Simulation summary

- trigonal InGaBAs3 [P3m1, no. 156], neutral Ga_i center, 24-atom supercell, referenced to the pure elements: DFT (PBEsol) formation energy 1.17 eV
- rhombohedral Mg2Zn5O7 [R3m, no. 160], neutral Va_O center (site 6 of 7), 42-atom supercell, referenced to the pure elements: DFT (r2SCAN) formation energy 4.71 eV
- monoclinic HgZnS2 [Cm, no. 8]: DFT (PBEsol) formation energy -0.55 eV/atom
- rhombohedral chromia (Cr2O3) [R-3c, no. 167]: HSEsol computed widest gap near the Fermi level 4.351 eV, computed gap between filled and empty levels 4.351 eV, largest spin moment on one atom 2.363 μB [observed: band gap 3.3 eV (mostly optical), ordered moment 2.48 μB (for Cr, spherical neutron polarimetry)]
- monoclinic NiCu5(110) surface [C2/m, no. 12], 9.8 Å thick: DFT-LDA (remark: doubtful: it includes the strain energy of another functional's geometry) surface energy 2.16 J/m2
- trigonal Si3C [P3m1, no. 156], N_C center (site 1 of 3), doped with 8.33% nitrogen: DFT-LDA density of states within about 0.4 eV of the Fermi level 0.212 states/eV per atom
- GeSi2 [P-3m1], P substituting for Ge, under +1% of biaxial strain in the (0001) plane ({111} on the underlying cubic axes), 1 in 8: SevenNet-0 (machine-learned potential) substitution energy -0.08 eV
- monoclinic Pt3TeSSe4 [Cm, no. 8]: GFN1-xTB (tight binding) computed band gap 0.00 eV